First-principles data

1. Li4CuAsF3 (P6/mmm), +3.6% shear strain between [0001] and [11-20]: PET-MAD-S 1.6 (machine-learned potential) energy difference ΔE with respect to the unstrained lattice 0.404 meV atom⁻¹, shear stress τ 0.283 GPa
2. AlYN<sub>2</sub> (R3m): PBE (remark: without LO-TO splitting) highest optical phonon frequency at Γ 688 cm-1
3. SbNi<sub>2</sub>AlO<sub>6</sub> (R3), +2% equibiaxial strain in (0001): PBE highest spin magnetic moment among all atomic sites 1.484 μ_B, energy difference ΔE with respect to the unstrained lattice 8.218 meV atom⁻¹, avg. in-plane stress (+ = tension) 6.581 GPa
4. cotunnite (PbCl2) (Pnma): SCAN (remark: doubtful) electron band mass 0.86 m_e
5. Cu<sub>2</sub>CsBr<sub>3</sub> (Cmcm): HSEsol calculated band gap E<sub>g</sub> 2.96 eV; vs experiment: optical gap 3.89 eV (powder, photoluminescence excitation peak at room temperature)
6. ordered Hf<sub>0.75</sub>Ti<sub>0.25</sub>O<sub>2</sub> (P2/m): r2SCAN ΔE<sub>f</sub> -3.74 eV atom⁻¹
7. BaSrTi2O6 (Pm), +0.8% biaxial strain in the (100) plane: vdW-DF-cx calculated minimum direct band gap 2.341 eV; vs experiment: BaSrTi2O6 (alloy, Pm-3m): smallest direct gap 3.96 eV (film, optical transmittance)
8. NbC (P-6m2): WC (remark: doubtful: it includes the strain energy of another functional's geometry) ΔE<sub>f</sub> -0.21 eV atom⁻¹; vs experiment: NbC (Fm-3m): formation enthalpy -33.2 kcal/mol (298 K)
9. Mo<sub>4</sub>Ti (R-3m), external pressure of 2 GPa: r2SCAN average volume per atom 16.0 A^3/atom
10. MnS (R-3m): PBE average volume per atom 16.9 A^3/atom; vs experiment: MnS (F-43m): volume 21.95 Å³/atom (diffraction)
11. IrMn<sub>3</sub> (P6<sub>3</sub>/mmc), uniaxial strain ε = -2.25% along [1-100]: PET-OMAD-S (machine-learned potential) energy difference ΔE with respect to the unstrained lattice 6.968 meV atom⁻¹, σ (uniaxial, tension positive) -9.076 GPa
12. FeCsGeO<sub>4</sub> (P6<sub>3</sub>): r2SCAN magnetic moment 0.00 μB per atom